Calculated properties

Calculations on a (10-11)-oriented surface of AlB2-type CrB2 (P6/mmm) (9.6 Å thin film) with PET-OMat-S (machine-learned potential) yield a surface energy of 1.39 J/m².
With r2SCAN+rVV10, we obtain for a (110)-oriented surface of monoclinic Pb6S5Te (P2/m) (3.7 Å thin film) a surface energy of 0.59 J/m².
Calculations on trigonal GaAl2N2P (P3m1) with PET-OMAD-S (machine-learned potential) yield a bulk modulus of 132 GPa.
With HSE06, we obtain for monoclinic V4CrRh (P2/m) a calculated band gap of 0.00 eV.
With PET-OMat-S (machine-learned potential), we obtain for the (100) surface of CdHg4Se3Te2 (Imm2) (4.5 Å film) a surface energy of 0.10 J/m².
Calculations on a neutral indium vacancy (site 4 of 4) in tetragonal CaLa2In9 (P4/mmm) (supercell size: 24 atoms, reference: pure elements) with TM (remark: doubtful: it includes the strain energy of another functional's geometry) yield a formation energy of 1.46 eV.
With optB88-vdW, we obtain for a (11-20)-oriented surface of trigonal Y2SSeH2 (P-3m1) (3.8 Å thin film) an electron affinity of 4.56 eV.
With HLE17, we obtain for a neutral N interstitial in GaAl4B3N8 (Cm) (48-atom cell) a net spin moment of the cell of 0.999 μB and a largest spin moment on one atom of 0.330 μB.
Calculations on a (100)-oriented surface of monoclinic TiAl6 (C2/m) (9.5 Å thin film) with HSE06 yield a calculated band gap of 0.00 eV.
With MACE-MPA-0 (machine-learned potential), we obtain for rhombohedral Sc3S2 (R-3m) (remark: without LO-TO splitting) a highest zone-center phonon of 309 cm⁻¹.
With r2SCAN+D4, we obtain for a (10-10)-oriented surface of trigonal Na6OTe2 (P-3m1) (11.8 Å thin film) a surface energy of 0.45 J/m².
With TM, we obtain for a barium dopant on a rubidium site (10-fold site) in tetragonal Rb5CoTeO2 (P4/mmm) (1/20 substitution) (remark: doubtful) a net spin moment of the cell of 0.249 μB and a largest spin moment on one atom of 1.775 μB.
With r2SCAN, we obtain for a (100)-oriented surface of tetragonal CaPd4In2 (I4/mcm) (7.9 Å thin film) a mean distance to the nearest neighbour of 2.756 Å, a distance between the film's outermost nuclei of 6.504 Å and a shortest distance between two atoms of 2.680 Å.
Calculations on a (11-20)-oriented surface of trigonal InBP2 (P3m1) (9.0 Å thin film) with HSE06 yield a calculated band gap of 1.22 eV.
Calculations on VMo3B4 (Pm) with r2SCAN yield a density of states within about 0.4 eV of the Fermi level of 0.469 states/eV per atom.
Calculations on a silicon dopant on a phosphorus site (site 1 of 3) in triclinic In3P2As (P1) (1/12 substitution) with r2SCAN yield a lattice constant a of 5.971 Å, a lattice constant b of 7.314 Å, a lattice constant c of 8.459 Å, a mean distance from the doped site to its 4 nearest neighbours of 2.563 Å and a change in volume per atom of 0.364 %.
With SCAN+rVV10, we obtain for a (10-11)-oriented surface of rhombohedral IrRh2In4 (R-3m) (7.7 Å thin film) a density of states within about 0.2 eV of the Fermi level of 0.593 states/eV per atom.
Calculations on a neutral Si-on-Pd antisite in Ti2PdSi2 (C2/m) (30-atom cell, from the pure elements) with PET-OMAD-S (machine-learned potential) yield a formation energy of 1.08 eV.
Calculations on orthorhombic CaLaNiCu (Amm2) with HSEsol yield a calculated band gap of 0.00 eV.
With HSE06, we obtain for a (10-10)-oriented surface of trigonal Rb2AgCoCl6 (P-3m1) (5.9 Å thin film) a mean distance to the nearest neighbour of 2.520 Å, a distance between the film's outermost nuclei of 3.609 Å and a shortest distance between two atoms of 2.273 Å.
Experimentally, CdS (wurtzite, P63mc) has a band gap of 2.58 eV (exciton reflectance). Calculations on rhombohedral CdS (R3m) with HSE06 yield a calculated smallest direct gap of 2.161 eV.
Calculations on a (11-20)-oriented surface of rhombohedral Ba4N2HBr (R-3m) (6.0 Å thin film) with TM (remark: doubtful: it includes the strain energy of another functional's geometry) yield a surface energy of 0.66 J/m².
With rVV10, we obtain for monoclinic ordered GaSe0.75S0.25 (C2/m) a bulk modulus of 32 GPa.
With PBEsol, we obtain for the (100) surface of CaY2As2 (P4/mbm) (3.9 Å film) a work function of 3.22 eV.